Simulation summary

orthorhombic InAl$_{2}$N$_{3}$ [Cmc2$_{1}$], +2% biaxial strain in the (001) plane, other dimensions held / GGA-PBEsol / calculated band gap: 1.96 eV
rutile HfO$_{2}$ / PBE0 / calculated band gap: 6.33 eV [measured: HfO2 (amorphous): band gap 5.7 eV (electron energy loss spectroscopy)]
trigonal ordered Ga$_{0.5}$Al$_{0.5}$N [P3m1], +4.5% shear strain between [0001] and [1-100] / MS2 / calculated band gap: 2.61 eV
tetragonal LiLaZn$_{4}$Ge$_{4}$ [P4mm], +3% uniaxial strain along [110] / TPSS / calculated band gap: 0.00 eV
InSc2AlO6 [R3] / HSE / calculated band gap: 5.49 eV
trigonal MgMn$_{5}$S$_{3}$Se$_{3}$ [P3m1], +3% biaxial strain in the (10-10) plane, other dimensions held / GGA-PBE / calculated band gap: 0.27 eV
tetragonal SrPbZr$_{2}$O$_{6}$ [I$\bar{4}$2m], -3% biaxial strain in the (001) plane / GGA-PBEsol / calculated band gap: 3.33 eV
orthorhombic GaAlNP [Pmm2], +1% biaxial strain in the (010) plane, other dimensions held / rVV10 / calculated band gap: 0.00 eV
monoclinic Ag$_{2}$PbO$_{2}$ [C2/c] / r²SCAN / calculated band gap: 1.55 eV
monoclinic ordered Ge$_{0.25}$Si$_{0.75}$O$_{2}$ [C2/m], -1% biaxial strain in the (010) plane / GGA-PBE / calculated band gap: 3.70 eV
trigonal ordered Sc$_{0.5}$Ga$_{0.5}$N [P3m1], +4.5% biaxial strain in the (11-20) plane, other dimensions held / SCAN / calculated band gap: 2.08 eV
orthorhombic Ag$_{3}$PS$_{4}$ [Pmn2$_{1}$], +3.6% biaxial strain in the (001) plane / GGA-PBEsol / calculated band gap: 0.94 eV [measured: unstrained Ag3PS4 (Pmn21): band gap 2.43 eV (powder, diffuse reflectance)]
rhombohedral ordered In$_{0.5}$Al$_{1.5}$O$_{3}$ [R$\bar{3}$] / HSE / calculated band gap: 5.23 eV
tetragonal ordered Si$_{0.5}$Ge$_{0.5}$ [I$\bar{4}$m2], +2% uniaxial strain along [110] / GGA-PBEsol / calculated band gap: 0.24 eV [measured: Si0.5Ge0.5 (alloy, amorphous): optical gap 1.43 eV (film, hydrogenated a-Si,Ge:H, about 50 at.% Ge, magnetron sputtered, Tauc plot)]
trigonal ordered Cd$_{0.5}$Zn$_{0.5}$S$_{0.5}$Se$_{0.5}$ [P3m1] / HSE06@PBE / calculated band gap: 1.43 eV [measured: Cd0.5Zn0.5S0.5Se0.5 (wurtzite, P63mc): band gap 2.43 eV (film, 300 K, optical transmission)]
wurtzite AlN [P63mc] / HSE / calculated band gap: 5.55 eV [measured: band gap 6.3 eV (wurtzite, 298 K)]